DFT-PBEsol run on rhombohedral Lu2ZrB6 in R-3m finished: volume = 11 Å3/atom
DFT (r2SCAN) run on hexagonal LaAuGe in P63mc, at p = 1.5 GPa finished: volume = 23 Å3/atom [observed: LaAuGe (P63mc) at ambient pressure: volume 23.45 Å³/atom (diffraction)]
DFT (LDA) run on tetragonal GaAlN2 in P4/mmm finished: volume = 9 Å3/atom
PET-MAD-S 1.6 (machine-learned potential) run on hexagonal Nb2MoN3 in P-6m2 finished: volume = 11 Å3/atom
PET-MAD-S 1.6 (machine-learned potential) run on cubic WSi in Pm-3m finished: volume = 14 Å3/atom
DFT (r2SCAN) run on C15 TaV2 in Fd-3m, at 2 GPa finished: volume = 15 Å3/atom [observed: TaV2 (Fd-3m) at ambient pressure: volume 15.29 Å³/atom (diffraction)]
optB88-vdW run on hexagonal BaAu2 in P6/mmm, under biaxial strain of -0.5% in the (10-10) plane finished: volume = 28 Å3/atom [observed: unstrained BaAu2 (P6/mmm): volume 27.44 Å³/atom (diffraction)]
PET-OMAD-S (machine-learned potential) run on tetragonal Ga2AlN3 in I-4m2 finished: volume = 11 Å3/atom
DFT-PBEsol run on rhombohedral RuNi in R-3m finished: volume = 12 Å3/atom
GFN1-xTB (tight binding) run on zinc-blende gallium monophosphide in F-43m, at p = 1.5 GPa finished: volume = 22 Å3/atom [observed: GaP (F-43m) at ambient pressure: volume 20.24 Å³/atom (diffraction)]
DFT-PBEsol run on zinc-blende cadmium(II) telluride finished: volume = 34 Å3/atom [observed: volume 34.01 Å³/atom (diffraction)]
DFT (r2SCAN) run on RbO3Br in R3m, -0.5% biaxial strain in the (0001) plane finished: volume = 18 Å3/atom
revPBE run on rhombohedral NaNCO in R3m finished: volume = 16 Å3/atom [observed: volume 13.93 Å³/atom (diffraction)]
MACE-MPA-0 (machine-learned potential) run on L11 PtCu in R-3m, at p = 20 GPa finished: volume = 13 Å3/atom
Stillinger-Weber (force field) run on ZnTe in F-43m finished: volume = 28 Å3/atom [observed: volume 28.22 Å³/atom (diffraction)]
DFT-PBEsol run on vacancy-ordered double perovskite cesium hexaiodoplatinate(IV) finished: volume = 40 Å3/atom [observed: volume 38.59 Å³/atom (diffraction)]
PET-OMat-S (machine-learned potential) run on B2 TiRu, under biaxial strain of +3% in the (110) plane finished: volume = 15 Å3/atom [observed: unstrained TiRu (Pm-3m): volume 14.47 Å³/atom (diffraction)]
PBE+D4 run on tetragonal CdZn2O3 in I-4m2 finished: volume = 13 Å3/atom
DFT-PBE run on rhombohedral Y2C (yttrium hypocarbide) in R-3m, [0001] axis strained uniaxially by -1.5% finished: volume = 23 Å3/atom [observed: unstrained Y2C (R-3m): volume 22.71 Å³/atom (diffraction)]
LAK run on bcc elemental tantalum finished: volume = 19 Å3/atom [observed: volume 18.06 Å³/atom (diffraction)]
PBE+D3 run on zinc-blende boron nitride, under biaxial strain of +2% in the (110) plane finished: volume = 6 Å3/atom [observed: unstrained BN (F-43m): volume 5.91 Å³/atom (diffraction)]
DFT-PBE run on trigonal NiGa2 in P-3m1 finished: volume = 15 Å3/atom
PET-MAD-S 1.6 (machine-learned potential) run on fluorite-type lanthanum dihydride, under biaxial strain of +1% in the (001) plane finished: volume = 15 Å3/atom [observed: unstrained LaH2 (Fm-3m): volume 15.00 Å³/atom (diffraction)]
EDIP (force field) run on 3C-carborundum, under biaxial strain of +1.5% in the (110) plane finished: volume = 11 Å3/atom [observed: unstrained SiC (F-43m): volume 10.35 Å³/atom (diffraction)]
DFT-PBEsol run on cubic Zn3HgTe4 in P-43m finished: volume = 29 Å3/atom
CHGNet 0.3.0 (machine-learned potential) run on trigonal Ru2Ir in P-3m1 finished: volume = 14 Å3/atom
DFT-PBE run on L12 LaPd3 in Pm-3m finished: volume = 19 Å3/atom [observed: volume 18.89 Å³/atom (diffraction)]
DFT-PBEsol run on rock-salt CsF in Fm-3m, at 4 GPa finished: volume = 24 Å3/atom [observed: CsF (Fm-3m) at ambient pressure: volume 27.11 Å³/atom (diffraction)]
PET-OMat-S (machine-learned potential) run on tetragonal TiSi2C3 in I-4m2 finished: volume = 11 Å3/atom
DFT (r2SCAN) run on A15 Mo3Ga in Pm-3n finished: volume = 15 Å3/atom [observed: volume 15.06 Å³/atom (30 K, diffraction)]
DFT-PBE run on RhO2 in P42/mnm finished: volume = 11 Å3/atom
PBEsol+D3(BJ) run on LiZnP in F-43m finished: volume = 15 Å3/atom [observed: volume 16.08 Å³/atom (diffraction)]